Computed values

1. monoclinic In2 S3 Se1 Zn1 (space group P2/m): DFT-HSE06 theoretical energy gap 2.14 eV
2. CeSiBO5 (space group P31): r²SCAN+rVV10 volumetric mass density 4.78 g cm⁻³, formation energy ΔEcp relative to the most competing phases -25 meV atom⁻¹, cohesive energy Ec 6.97 eV atom⁻¹; vs experiment: density 4.61 g/cm³ (stillwellite)
3. Ba3GaGe3 (space group Imm2): r²SCAN with the coupling to phonons r2SCAN Sommerfeld coefficient 10.24 mJ/(mol K²)
4. tetragonal Bi2 Ni1 O6 (space group P4_2/mnm): Boltzmann equation in the hybrid HSE06 (remark: without scattering by spins) max-to-min anisotropy ratio of the phonon thermal conductivity at room temperature from HSE06 BTE calculations 1.14, HSE06 Boltzmann-transport lattice thermal conductivity κl along the poorest-conducting direction at room temperature 12.12 W m-1 K-1, average lattice thermal conductivity at room temperature from the Boltzmann transport equation (HSE06) 12.68 W m-1 K-1
5. La3Sc2Ga3O12 garnet: an independent-particle absorption spectrum (r²SCAN, shifted to HSE06's gap) birefringence at 589 nm (if below the direct band gap) 0.000, refractive index at 589 nm (for photon energies below the direct gap) 1.97, theoretical energy of the absorption threshold above the fundamental gap 0.06 eV, optical birefringence at 589 nm 0.000, 589 nm refractive index 1.966
6. monoclinic In2 K2 O6 Pb1 (space group C2/m), temperature: 900, bands: hse06, doping: 19: r²SCAN's bands fitted to HSE06's (with spin-orbit coupling) band gap Eg used in the calculation (HSE06 including spin–orbit interaction, overlap counted as negative) 3.11 eV
7. B1 magnesium sulfide: Boltzmann equation in r²SCAN+rVV10 fractional contribution of intermode tunnelling to κph at room temperature from the phonon Boltzmann equation in r2SCAN 0.98 %, κL,max/κL,min at room temperature (r2SCAN, BTE) 1.00, 300 K lattice thermal conductivity (LTC) in the lowest-κ direction from r2SCAN Boltzmann transport calculations 19.05 W m-1 K-1, r2SCAN Boltzmann-equation mean phonon linewidth relative to frequency at room temperature 1.21 %, average lattice thermal conductivity at room temperature (r2SCAN+rVV10) 19.1 W m-1 K-1
8. 2H-tin disulfide: Boltzmann equation in r²SCAN+rVV10 fractional contribution of intermode tunnelling to κph at room temperature from the phonon Boltzmann equation in r2SCAN 1.00 %, κL,max/κL,min at room temperature (r2SCAN, BTE) 6.95, 300 K lattice thermal conductivity (LTC) in the lowest-κ direction from r2SCAN Boltzmann transport calculations 2.32 W m-1 K-1, r2SCAN Boltzmann-equation mean phonon linewidth relative to frequency at room temperature 1.90 %, orientation-averaged phonon thermal conductivity at room temperature from r²SCAN Boltzmann transport calculations 11.54 W m-1 K-1; vs experiment: SnS2 (P-3m1): thermal conductivity 3.45 W/(m K) (nanostructure, 16 nm, in the basal plane, 295 K, microfabricated thermoelectric measurement platform)
9. MgSb2O6 (space group P42/mnm): r²SCANh ΔEf -1.96 eV atom⁻¹; vs experiment: formation enthalpy -1743 kJ/mol (bystromite (tetragonal), powder, 298.15 K, high-temperature oxide melt solution calorimetry)
10. orthorhombic calcium sulfite (space group Pnma): Boltzmann equation in r²SCAN fractional contribution of intermode tunnelling to κph at room temperature from the phonon Boltzmann equation in r2SCAN 15.45 %, κL,max/κL,min at room temperature (r2SCAN, BTE) 1.27, 300 K lattice thermal conductivity (LTC) in the lowest-κ direction from r2SCAN Boltzmann transport calculations 2.57 W m-1 K-1, r2SCAN Boltzmann-equation mean phonon linewidth relative to frequency at room temperature 3.48 %, r2SCAN direction-averaged lattice thermal conductivity κL at room temperature 2.81 W m-1 K-1
11. Li3AlH6 (space group R-3), temperature: 300: DFT-HSE06 κph at room temperature along the most thermally conductive direction, from the BTE at the HSE06 level 6.16 W m-1 K-1, mean lattice contribution to the thermal conductivity at room temperature with all elements monoisotopic (Boltzmann equation, HSE06) 6.18 W m-1 K-1, relative weight of the four-phonon channel in the scattering of phonons that carry heat, from HSE06-based Boltzmann transport at room temperature 8.0 %, phonon mean-free-path at a normalised accumulated thermal conductivity of 0.5 at room temperature (Peierls–Boltzmann equation, HSE06) 24.7 nm, κL along a at room temperature (HSE06, BTE) 6.14 W m-1 K-1, HSE06-BTE κl ∥ b at room temperature 6.14 W m-1 K-1
12. CrB-type ScGa: DFT-r2SCAN volumetric mass density 4.78 g cm⁻³, formation energy ΔEcp relative to the most competing phases -35 meV atom⁻¹, cohesive energy Ec 4.12 eV atom⁻¹, N(EF) 0.65 per eV per atom